Calculated properties

DFT-PBEsol predicts that Rh [Fm-3m] has a Debye temperature from elastic constants of 518.2 K. Measurements on it find a Debye temperature of 480 K (0 K).
PBEsol+D3(BJ) predicts that polar orthorhombic zirconia (+3% equibiaxial strain in (100)) has a direction-averaged optical dielectric constant of 5.596 and a n_avg (long-wavelength limit, mean over directions) of 2.366. Measurements on unstrained ZrO2 (phase not stated) find an electronic permittivity of 4.8 (from refractive index squared) and a refractive index of 2.19.
SevenNet-0 (machine-learned potential) predicts that tetragonal Cu3Sr2O4Cl2 [No. 139] has a formation energy per atom of -1.56 eV per atom.
DFT-PBEsol gives InGa2AlO6 [R3] a computed band gap of 2.64 eV.
DFT-PBE predicts that trigonal Mn3CoTe4 [No. 164] (remark: not the ground state) has a formation energy per atom of -0.04 eV per atom.
DFT-PBE predicts that TaVO5 [P21/m] (+2% biaxial strain in the (100) plane) has an a of 3.916 Å, a b-axis lattice constant of 3.821 Å, a c-axis lattice parameter of 12.74 Å, a mass per unit volume of 5.432 g cm⁻³, a ⟨dNN⟩ of 1.831 Å and a d_min(V–first shell) of 1.608 Å.
DFT-PBEsol gives tetragonal TiNiLa2O6 [No. 123] a mean density of states in a window of roughly ±0.2 eV centred on EF of 0.188 states/eV per atom and a spin polarization P close to the Fermi level of 5.98 %.
PBE+U predicts that Ba4CoRe2O12 [R-3m] has a magnetic moment per atom of 0.16 μ_B/atom. Experimentally, Ba4CoRe2O12 (R-3m) has a saturation moment per atom of 0.08421 μB (powder, 1.8 K, SQUID saturation magnetization).
PET-OMAD-S+D3(BJ) (machine-learned potential) predicts that monoclinic Al2In4B2Sb3As5 [No. 5] has a cell volume per atom of 23.9 Å³/atom.
PW91 predicts that cubic Sn2SrCaO6 [No. 225] has a formation energy per atom of -2.23 eV per atom.
DFT-PBEsol predicts that a sheet of SnS2 (+1% uniaxial strain along a shortest lattice vector) has an E_vac − E_VBM of 6.76 eV.
BLYP predicts that monoclinic VCsAs2Te7 [No. 5] has a magnetic moment per atom of 0.18 μ_B/atom.
GW (G0W0 from PBE) predicts that orthorhombic SnGeO4 [No. 65] (sheared by +2.25% between the [100] and [001] axes) has a computed smallest direct gap of 2.656 eV.
DFT (LDA) predicts that trigonal InAlN2 [No. 156] (remark: doubtful: it includes the strain energy of another functional's geometry) has a formation energy per atom of -0.67 eV per atom.
PET-OMat-S (machine-learned potential) predicts that monoclinic Hg5CdS6 [No. 6] (-2.25% equibiaxial strain in (001)) has a strain energy of 7.565 meV/atom and an average in-plane normal stress (+ tensile, − compressive) of -2.014 GPa.
vdW-DF-C09 predicts that TiGeSi [C2/c] (+1% uniaxial strain along [001]) has a mean density of states in a window of roughly ±0.2 eV centred on EF of 0.379 states/eV per atom.
DFT (LDA) predicts that In2NSb [P-4m2] has a formation energy per atom of 0.16 eV per atom.
DFT (LDA) predicts that rocksalt zirconium nitride (+3% equibiaxial strain in (110)) has a mean density of states in a window of roughly ±0.2 eV centred on EF of 0.330 states/eV per atom and a mean carrier speed at the Fermi energy of 9.955 10⁵ m/s.
GFN1-xTB (tight binding) gives rhombohedral Al5P2As3 [No. 160] a C44 of 27.47 GPa, a νH of 0.297, an empirically predicted hardness HV of 4.830 GPa, a longitudinal sound velocity vl (polycrystalline) of 5.834 km s⁻¹, an isotropic aggregate VS of 3.133 km s⁻¹ and a Debye temperature from elastic constants of 374.6 K.
r2SCAN+rVV10 predicts that InS [P63/mmc] (started as wurtzite) has a cell volume per atom of 26.6 Å³/atom. In the lab, InS (Pnnm) shows a volume of 23.29 Å³/atom (diffraction).
r2SCAN+D3(BJ) predicts that tetragonal ZnSnO2 [No. 99] has a direction-averaged hole mass mh (harmonic mean) of 1.427 mₑ.
rigid-ion Morse (force field) predicts that ilmenite-type ZnSnO3 [R-3] has a VRH shear modulus G of 58.48 GPa, a polycrystalline Young's modulus (Hill) of 155.1 GPa, a C11 of 289.8 GPa, a C12 of 114.1 GPa, a C13 of 78.77 GPa and a C33 of 232.1 GPa.
DFT (LDA) predicts that trigonal AlScN2 [No. 156] has a computed band gap of 2.71 eV.
GFN1-xTB (tight binding) predicts that trigonal SnSi5C6 [No. 156] (+0.75% equibiaxial strain in (10-10)) has a cell volume per atom of 11.7 Å³/atom.